Calculated properties

crystal, space group, case, method, remark, result, expt.
Mg2ZnO3, P-3m1, -, "derived from HSE06, and from the study of doping limits (r2SCAN, against HSE06's band edges)", -, energy difference between the n-type and p-type doping limits 3.41 eV, -
SnHgCuAgTe₄, #82, (110) face, r2SCAN, -, surface formation energy 0.33 J/m², -
SmMn6Sn6, P6/mmm, -, r2SCAN, -, volume 19.9 Å³ per atom, -
Sr₂₀Au₇AlO₃₂ (strontium gold aluminum oxide), #121, -, r2SCANh, -, theoretical band gap 2.78 eV, -
CdNi₄O₈ (cadmium nickel oxide), #166, -, r2SCAN, -, B_0 116 GPa, -
CaAl₂As₂ (calcium aluminum arsenide), #166, (101̄4) face, r2SCAN, -, surface formation energy 0.58 J/m², -
LuSeBr, Pmmn, -, optB86b-vdW, -, magnetic moment per atom 0.00 μB per atom, -
wadeite-type TiK₂Si₃O₉, -, -, GW (G0W0 from r2SCAN), -, theoretical band gap 6.47 eV, -
Nb4InC3, P63/mmc, -, r2SCAN, -, modulus of rigidity (G) 142 GPa; Young's modulus E 350 GPa, -
KSrTa2O6, P4/mmm, -, PBEsol, -, modulus of rigidity (G) 112 GPa, -
intermetallic Sc₃Ni₂Ir, #123, -, r2SCAN+rVV10, -, B_0 138 GPa, -
SrNi₄P₃ (strontium nickel phosphide), #123, -, r2SCAN, -, Wulff-averaged surface energy 0.94 J/m²; flatness of the equilibrium crystal habit 1.44; degree of elongation of the equilibrium particle shape 1; equilibrium crystal shape (ECS) sphericity Ψ 0.90; E_f of a 5 nm nanoparticle -0.617 eV/atom, -
FeIrO₄ (iron iridium oxide), #109, (301) face, r2SCAN, -, surface formation energy 1.44 J/m², -
B3 CaO, -, -, HSE06, -, theoretical band gap 4.73 eV, CaO (Fm-3m): band gap 7.0 eV
Nb₄ZnSi (niobium zinc silicide), #124, (100) face, "learned potential, on a structure that it relaxed and DFT didn't", -, "CO adsorption energy from a machine learning potential (structure relaxed with that potential, not DFT) -2.92 eV", -
NaCuMgTe₂ (sodium copper magnesium telluride), #156, -, r2SCAN+rVV10, -, volume 26.8 Å³ per atom, -
Mn7F16, R-3, -, r2SCAN+U, -, B_0 70 GPa, -
Ba3MgTa2O9, P-3m1, -, G0W0 from r2SCAN, -, "theoretical direct–fundamental quasiparticle gap difference (G₀W₀, electron–hole interaction neglected) 0.25 eV", -
Ca₃Fe₂Re₂O₁₂ (calcium iron rhenium oxide), #1, -, r2SCAN+U, -, modulus of rigidity (G) 59 GPa; Young's modulus E 153 GPa, -
Cs₂TeOF₄, #63, -, r2SCAN+rVV10, -, volume 20.9 Å³ per atom, volume 21.96 Å³/atom (diffraction)
PdIr7N16, P1, (010) surface, r2SCAN, -, surface formation energy 1.16 J/m², -
intermetallic BaAg₃In₃, #59, -, r2SCAN, -, modulus of rigidity (G) 22 GPa; Young's modulus E 57 GPa, -
LaBiO3, C2/c, -, r2SCAN+rVV10, with most of the surface rearranged, degree of elongation of the equilibrium particle shape 1.08; flatness of the equilibrium crystal habit 1.04; surface area fraction of the dominant form on the equilibrium crystal shape 49 %; Wulff-averaged surface energy 0.707 J/m²; E_f of a 5 nm nanoparticle -2.375 eV/atom; equilibrium crystal shape (ECS) sphericity Ψ 0.91, -
Zr₅Si₄ (zirconium silicide), #92, Heᵢ center, r2SCAN, -, binding energy of a single interstitial He atom -2.15 eV; relaxation volume Ω_rel of an interstitial helium atom 5.4 Å^3; change in total magnetic moment of the cell on adding one He atom 0.00 μ_B, -